Measurements on ZrCo2 (Fd-3m) find a volume of 13.89 Å³/atom (diffraction). Calculations on cubic Laves phase ZrCo2 with PBE yield a V/N of 13.7 Å³ per atom.
Calculations on Gd2CuP2 (space group P63/mmc, #194) with r²SCAN yield a V/N of 20.0 Å³ per atom.
Calculations on CsCl-type CsBr (space group Pm-3m) with r²SCAN0 yield a V/N of 40.0 Å³ per atom.
With r²SCAN, we obtain for KPaOF4 (space group P-1, #2) a V/N of 17.5 Å³ per atom.
Calculations on Mg3Cd3Se2S4 (space group P-4m2, #115) with r²SCAN+rVV10 yield a V/N of 24.8 Å³ per atom.
With r²SCAN+rVV10, we obtain for La3GaSbN3 (space group P63/m, #176) (without spin polarization) a V/N of 21.0 Å³ per atom.
Calculations on Co3Ni (space group Pm-3m, #221) with r²SCAN yield a V/N of 10.7 Å³ per atom.
Calculations on CsBaVS4 (space group P21/m, #11) with PBE yield a V/N of 32.7 Å³ per atom.
Calculations on KRe4As2 (space group Cmmm) with r²SCAN yield a V/N of 20.2 Å³ per atom.
With r²SCAN+rVV10, we obtain for NaIn5Se4S4 (space group F-43m) a V/N of 25.2 Å³ per atom.
Calculations on NaEu2Cl6 (space group P-3, #147) with r²SCAN yield a V/N of 23.6 Å³ per atom.
Calculations on TlLaOSe (space group P21/m, #11) with r²SCAN yield a V/N of 25.6 Å³ per atom.